Task: estimate the DFT (r2SCAN) result for PtPd2NiGe4 (Pm) (+4.5% uniaxial strain along [001]).
Answer: unit cell dimension a 5.590 Å, cell parameter along the b axis 3.532 Å, c-axis lattice parameter 6.397 Å, D_calc 9.955 g cm⁻³, average nearest-neighbor distance 2.455 Å and smallest first-neighbour distance of germanium 2.426 Å

Task: estimate the DFT (r2SCAN) result for Hf5Ge3 (P6_3/mcm, hexagonal) ((0001) in-plane biaxial strain of -1%).
Answer: unit cell dimension a 7.864 Å, c-axis lattice parameter 5.549 Å, D_calc 12.41 g cm⁻³, average nearest-neighbor distance 2.714 Å, smallest first-neighbour distance of germanium 2.693 Å and distance from Ge to its farthest first-shell neighbor 3.270 Å
Measurements on unstrained Hf5Ge3 (P63/mcm) find a = 7.938, c = 5.549 Å.

Task: estimate the DFT (r2SCAN) result for Nb4MoSi3C8 (P3m1) (-1.6% biaxial strain in the (0001) plane).
Answer: unit cell dimension a 3.170 Å, c-axis lattice parameter 22.64 Å, D_calc 5.458 g cm⁻³, average nearest-neighbor distance 1.969 Å, smallest first-neighbour distance of silicon 1.908 Å and distance from Si to its farthest first-shell neighbor 1.939 Å

Task: estimate the DFT (r2SCAN) result for Ba4Zr3TiO12 (P4/mmm, tetragonal) (external pressure of 2 GPa).
Answer: unit cell dimension a 4.150 Å, c-axis lattice parameter 16.51 Å, D_calc 6.206 g cm⁻³, average nearest-neighbor distance 2.217 Å, smallest first-neighbour distance of oxygen 1.926 Å and distance from O to its farthest first-shell neighbor 2.126 Å

Q: What does DFT (r2SCAN) give for W6Si3C2N (P2, monoclinic)?
A: The unit cell dimension a is 4.119 Å, the cell parameter along the b axis is 6.136 Å, the c-axis lattice parameter is 6.381 Å, the D_calc is 13.05 g cm⁻³, the average nearest-neighbor distance is 2.275 Å and the conventional-cell β is 104.8 °.

Task: estimate the DFT (r2SCAN) result for Nb7C2N5 (Immm, orthorhombic) ((010) in-plane biaxial strain of +1%).
Answer: unit cell dimension a 3.154 Å, cell parameter along the b axis 4.375 Å, c-axis lattice parameter 22.45 Å, D_calc 7.981 g cm⁻³, average nearest-neighbor distance 2.190 Å and smallest first-neighbour distance of nitrogen 2.187 Å

Q: What does DFT (PBEsol) give for Ca4MgIn3 (R-3m, rhombohedral)?
A: The unit cell dimension a is 5.392 Å, the c-axis lattice parameter is 26.44 Å, the D_calc is 3.959 g cm⁻³ and the average nearest-neighbor distance is 3.265 Å.

Q: What does DFT (r2SCAN) give for Cu3SbSe4 (I-42m, tetragonal) ((110) in-plane biaxial strain of -0.75%)?
A: The unit cell dimension a is 5.664 Å, the c-axis lattice parameter is 11.21 Å, the D_calc is 5.803 g cm⁻³, the average nearest-neighbor distance is 2.419 Å, the smallest first-neighbour distance of antimony is 2.600 Å and the distance from Sb to its farthest first-shell neighbor is 2.610 Å.
When unstrained Cu3SbSe4 (I-42m) is measured, a = 5.654, c = 11.256 Å (298 K) and the density is 6 g/cm³ (298 K, pycnometric).

Task: estimate the DFT (r2SCAN) result for Fe2CoNiB4 (Pm, monoclinic) (Amm2-type ordering).
Answer: unit cell dimension a 2.885 Å, cell parameter along the b axis 5.954 Å, c-axis lattice parameter 3.922 Å, D_calc 7.225 g cm⁻³ and average nearest-neighbor distance 1.954 Å

Q: What does DFT (r2SCAN) give for A15 Nb3Ir ((111) in-plane biaxial strain of -2.4%)?
A: The unit cell dimension a is 5.110 Å, the D_calc is 11.74 g cm⁻³, the average nearest-neighbor distance is 2.620 Å, the smallest first-neighbour distance of niobium is 2.555 Å, the distance from Nb to its farthest first-shell neighbor is 3.212 Å and the strain component in the direction normal to (111) is 2.538 %.
When unstrained Nb3Ir (A15, Pm-3n) is measured, a = 5.139 Å. When unstrained Nb3Ir (Pm-3n) is measured, the density is 11.52 g/cm³.

Task: estimate the hybrid DFT (HSE06) result for hexagonal gallium(III) sulfide.
Answer: unit cell dimension a 6.506 Å, c-axis lattice parameter 18.14 Å, D_calc 3.529 g cm⁻³ and average nearest-neighbor distance 2.247 Å
When it is measured, a = 6.385, c = 18.04 Å (diffraction structure determination). When Ga2S3 (β) is measured, the density is 3.63 g/cm³ (300 K).

Q: What does DFT (PBEsol) give for CsInVCl6 (P312, trigonal) (magnetic configuration: parallel)?
A: The unit cell dimension a is 6.499 Å, the c-axis lattice parameter is 7.684 Å, the D_calc is 3.021 g cm⁻³ and the average nearest-neighbor distance is 2.552 Å.

Q: What does DFT (r2SCAN) give for Pt2NiZn (Pmmm, orthorhombic) (alternating spin-up and spin-down (001) planes)?
A: The unit cell dimension a is 2.800 Å, the cell parameter along the b axis is 3.517 Å, the c-axis lattice parameter is 5.574 Å, the D_calc is 15.55 g cm⁻³ and the average nearest-neighbor distance is 2.637 Å.

Task: estimate the DFT (r2SCAN) result for In2AlSb3 (I4/mmm, tetragonal).
Answer: unit cell dimension a 4.224 Å, c-axis lattice parameter 17.93 Å, D_calc 6.454 g cm⁻³, average nearest-neighbor distance 2.921 Å, smallest first-neighbour distance of indium 2.993 Å and distance from In to its farthest first-shell neighbor 3.081 Å

Task: estimate the DFT (r2SCAN) result for Hf3Ru3GeSi2 (P-62m).
Answer: unit cell dimension a 6.613 Å, c-axis lattice parameter 3.753 Å, D_calc 11.30 g cm⁻³ and average nearest-neighbor distance 2.582 Å

Q: What does DFT (r2SCAN) give for Cs2H2SSe (P-1, triclinic)?
A: The unit cell dimension a is 7.403 Å, the cell parameter along the b axis is 7.413 Å, the c-axis lattice parameter is 7.957 Å, the D_calc is 3.199 g cm⁻³, the average nearest-neighbor distance is 2.035 Å and the smallest first-neighbour distance of sulfur is 1.343 Å.

Q: What does r²SCAN+D3(BJ) give for NbPt4Se8Te2 (P3m1) (+0.8% biaxial strain in the (0001) plane)?
A: The unit cell dimension a is 3.762 Å, the c-axis lattice parameter is 27.47 Å, the D_calc is 8.681 g cm⁻³, the average nearest-neighbor distance is 2.566 Å, the smallest first-neighbour distance of niobium is 2.637 Å and the distance from Nb to its farthest first-shell neighbor is 2.828 Å.

Q: What does hybrid DFT (HSE06) give for 27H-silicon carbide (uniaxial [11-20] strain of -0.5%)?
A: The unit cell dimension a is 3.072 Å, the c-axis lattice parameter is 67.88 Å, the D_calc is 3.250 g cm⁻³, the average nearest-neighbor distance is 1.878 Å, the smallest first-neighbour distance of silicon is 1.877 Å and the distance from Si to its farthest first-shell neighbor is 1.890 Å.
When unstrained SiC (27H, P3m1) is measured, a = 3.079, c = 67.996 Å. When unstrained SiC (mixed 4H and 6H, P63mc) is measured, the density is 3.21 g/cm³ (ceramic, sintered with 1.5 wt% C added, about 0.6 wt% O in powder).

Task: estimate the hybrid DFT (HSE06) result for N-niobium pentoxide (C2/m, monoclinic) ((001) in-plane biaxial strain of -1.2%).
Answer: unit cell dimension a 28.31 Å, cell parameter along the b axis 3.739 Å, c-axis lattice parameter 17.66 Å, D_calc 4.591 g cm⁻³, average nearest-neighbor distance 1.839 Å and smallest first-neighbour distance of oxygen 1.734 Å
Experimentally, unstrained Nb2O5 (monoclinic) has a density of 4.6 g/cm³.

Q: What does DFT (r2SCAN) give for FePt2Ni (P4/mmm, tetragonal)?
A: The unit cell dimension a is 3.855 Å, the c-axis lattice parameter is 3.641 Å, the D_calc is 15.49 g cm⁻³, the average nearest-neighbor distance is 2.651 Å, the smallest first-neighbour distance of nickel is 2.651 Å and the distance from Ni to its farthest first-shell neighbor is 2.726 Å.
In experiments on FePt2Ni (P4/mmm), a = 3.871, c = 3.635 Å (ferronickelplatinum) and the density is 15.39 g/cm³ (ferronickelplatinum).

Task: estimate the DFT (r2SCAN) result for Cd4SSe2Te (P4/mmm) (at 1.5 GPa).
Answer: unit cell dimension a 4.047 Å, c-axis lattice parameter 11.37 Å, D_calc 6.843 g cm⁻³, average nearest-neighbor distance 2.735 Å, smallest first-neighbour distance of tellurium 2.861 Å and distance from Te to its farthest first-shell neighbor 3.045 Å

Task: estimate the r²SCAN+rVV10 result for C15Bi2O15W3 (P-1, triclinic).
Answer: unit cell dimension a 6.790 Å, cell parameter along the b axis 10.68 Å, c-axis lattice parameter 16.89 Å, D_calc 3.957 g cm⁻³, average nearest-neighbor distance 1.316 Å and smallest first-neighbour distance of oxygen 1.144 Å
Experiment gives it a = 6.927, b = 10.853, c = 17.25 Å (X-ray diffraction, on the paper's own axes).

Task: estimate the DFT (r2SCAN) result for Nb3Pd (Pm-3n, cubic).
Answer: unit cell dimension a 5.175 Å, D_calc 9.231 g cm⁻³ and average nearest-neighbor distance 2.664 Å

Task: estimate the DFT (r2SCAN) result for V6GePb (Pm-3, cubic) (external pressure of 6 GPa).
Answer: unit cell dimension a 4.823 Å, D_calc 8.665 g cm⁻³, average nearest-neighbor distance 2.374 Å and avg. NN distance at the Pb site (12 neighbors) 2.729 Å